Simulation summary

GeMo₃₁O₄₇N [No. 1]
functional: r2SCAN+U
Debye mean of the sound speeds: 3.33 km/s
highest sound speed in any direction: 7.35 km/s
lowest sound speed in any direction: 2.28 km/s
acoustic impedance of a polycrystal: 43.0 MRayl
least lattice thermal conductivity at 300 K by Cahill's model: 1.12 W/(m K)

Bi₁₂Ir₄Ba [No. 204]
functional: r2SCAN+rVV10
remark: metallic, and in good metals electrons carry most of the heat
Debye mean of the sound speeds: 2.01 km/s
highest sound speed in any direction: 3.71 km/s
lowest sound speed in any direction: 1.58 km/s
acoustic impedance of a polycrystal: 41.1 MRayl
least lattice thermal conductivity at 300 K by Cahill's model: 0.42 W/(m K)

Al₃Ir₄CsSb [No. 129]
functional: r2SCAN+rVV10
remark: metallic, and in good metals electrons carry most of the heat
Debye mean of the sound speeds: 1.66 km/s
highest sound speed in any direction: 4.87 km/s
lowest sound speed in any direction: 1.12 km/s
acoustic impedance of a polycrystal: 34.1 MRayl
least lattice thermal conductivity at 300 K by Cahill's model: 0.52 W/(m K)

BiTlCs₂Se₃ [No. 2]
functional: r2SCAN+rVV10
Debye mean of the sound speeds: 1.03 km/s
highest sound speed in any direction: 2.13 km/s
lowest sound speed in any direction: 0.66 km/s
acoustic impedance of a polycrystal: 10.2 MRayl
least lattice thermal conductivity at 300 K by Cahill's model: 0.18 W/(m K)

rock-salt SrSe [Fm-3m]
functional: r2SCAN+rVV10
Debye mean of the sound speeds: 2.85 km/s
highest sound speed in any direction: 4.93 km/s
lowest sound speed in any direction: 2.24 km/s
acoustic impedance of a polycrystal: 20.0 MRayl
least lattice thermal conductivity at 300 K by Cahill's model: 0.52 W/(m K)

AsF₅ [No. 194]
functional: rev-vdW-DF2
Debye mean of the sound speeds: 1.28 km/s
highest sound speed in any direction: 2.64 km/s
lowest sound speed in any direction: 0.80 km/s
acoustic impedance of a polycrystal: 6.9 MRayl
least lattice thermal conductivity at 300 K by Cahill's model: 0.41 W/(m K)

Rh₂Ge₃Te₃ [No. 148]
functional: r2SCAN+rVV10
Debye mean of the sound speeds: 3.22 km/s
highest sound speed in any direction: 5.19 km/s
lowest sound speed in any direction: 2.73 km/s
acoustic impedance of a polycrystal: 37.1 MRayl
least lattice thermal conductivity at 300 K by Cahill's model: 0.70 W/(m K)

WLaCaLiO₆ [No. 7]
functional: r²SCAN
Debye mean of the sound speeds: 3.17 km/s
highest sound speed in any direction: 5.70 km/s
lowest sound speed in any direction: 2.31 km/s
acoustic impedance of a polycrystal: 33.0 MRayl
least lattice thermal conductivity at 300 K by Cahill's model: 1.02 W/(m K)

sillimanite (Al2SiO5) [Pnma]
functional: r²SCAN
Debye mean of the sound speeds: 5.95 km/s
highest sound speed in any direction: 11.34 km/s
lowest sound speed in any direction: 4.70 km/s
acoustic impedance of a polycrystal: 31.1 MRayl
least lattice thermal conductivity at 300 K by Cahill's model: 1.59 W/(m K)
measured: mean speed of sound 5.927 km/s (measured elastic constants)

Ti₅N₆ [No. 143]
functional: r²SCAN
remark: metallic, and in good metals electrons carry most of the heat
Debye mean of the sound speeds: 6.47 km/s
highest sound speed in any direction: 9.85 km/s
lowest sound speed in any direction: 5.74 km/s
acoustic impedance of a polycrystal: 46.8 MRayl
least lattice thermal conductivity at 300 K by Cahill's model: 1.64 W/(m K)

Sc2MgCu2 [P4/mbm]
functional: r²SCAN
remark: metallic, and in good metals electrons carry most of the heat
Debye mean of the sound speeds: 2.47 km/s
highest sound speed in any direction: 5.28 km/s
lowest sound speed in any direction: 1.95 km/s
acoustic impedance of a polycrystal: 21.7 MRayl
least lattice thermal conductivity at 300 K by Cahill's model: 0.69 W/(m K)

HfK₂O₃ [No. 71]
functional: r2SCAN+rVV10
Debye mean of the sound speeds: 2.12 km/s
highest sound speed in any direction: 7.21 km/s
lowest sound speed in any direction: 0.45 km/s
acoustic impedance of a polycrystal: 27.1 MRayl
least lattice thermal conductivity at 300 K by Cahill's model: 0.80 W/(m K)

Ti₁₄Mg₅Li₃Si₂O₃₂ [No. 1]
functional: r2SCAN+U
Debye mean of the sound speeds: 4.72 km/s
highest sound speed in any direction: 8.39 km/s
lowest sound speed in any direction: 3.66 km/s
acoustic impedance of a polycrystal: 30.1 MRayl
least lattice thermal conductivity at 300 K by Cahill's model: 1.41 W/(m K)